Simulation summary

r²SCAN gives monoclinic Sc₆CN₂ (C2/m) an ε2 at 3 eV excluding the intraband (Drude) term of 5.9 and an ε2 at 5 eV excluding the intraband (Drude) term of 7.6. r2SCAN+rVV10 predicts that monoclinic CsBeVTe₃ (P2₁/m) has a Be–Te nearest-neighbor distance of 2.41 angstrom, a V–Te nearest-neighbor distance of 2.65 angstrom and a Cs–Te nearest-neighbor distance of 3.79 angstrom. HSE gives monoclinic Sr₃CuNb₂O₉ (C2/m) a calculated energy gap of 3.92 eV. Experiment gives LiGa(SeO3)2 (I-42d) a volume of 13.65 Å³/atom (173 K, diffraction). r²SCAN predicts that tetragonal LiGa(SeO₃)₂ (I-42d) has a volume of 13.8 A^3/atom. r²SCAN predicts that tetragonal Zr₂Rh₂Ag (P4/mbm) has a C_abs/V of a small sphere in water (400–700 nm) of 14 μm²/μm³ and a C_abs/V of a small sphere in water (700–1350 nm) of 6.4 μm²/μm³. r2SCAN+U predicts that tetragonal CaFeSn₂O₆ (P4₂/nmc) has an E_f of -2.17 eV/atom. r²SCAN gives orthorhombic La₂GdMg₃Rh₂Pt (Amm2) an E_f of -0.73 eV/atom. r²SCAN predicts that monoclinic NbAu₈Al₂ (C2/m) has an ε2 at 0.5 eV excluding the intraband (Drude) term of 103, an ε2 at 0.75 eV excluding the intraband (Drude) term of 75, an ε2 at 1 eV excluding the intraband (Drude) term of 48, an ε2 at 1.25 eV excluding the intraband (Drude) term of 34, an ε2 at 1.5 eV excluding the intraband (Drude) term of 31 and an ε2 at 2 eV excluding the intraband (Drude) term of 23. r²SCAN gives orthorhombic LaPt₂Cu₃ (Cmmm) a volume of 16.5 A^3/atom. r²SCAN predicts that tetragonal NbMnRh₂ (P4/mmm) (remark: metallic, and in good metals electrons carry most of the heat) has a B/G ratio of 2.72, a longitudinal speed of sound of 5.62 km/s, a shear-wave speed cs of 2.79 km/s, an average sound velocity of 3.13 km/s, a ΘD of 380 K and a minimum lattice thermal conductivity κ_min of 1.0 W/(m·K). r²SCAN predicts that Na2BaCeF8 (I-4m2) has an average Bader volume per Na atom of 9.0 Å³, an average Bader volume per Ba atom of 22.9 Å³, an average Bader volume per Ce atom of 15.0 Å³ and an average Bader volume per F atom of 15.8 Å³. r2SCAN+rVV10 gives tetragonal CuGa₂AsTe₂ (I-4m2) a Ga–As nearest-neighbor distance of 2.48 angstrom and a Cu–Te nearest-neighbor distance of 2.53 angstrom.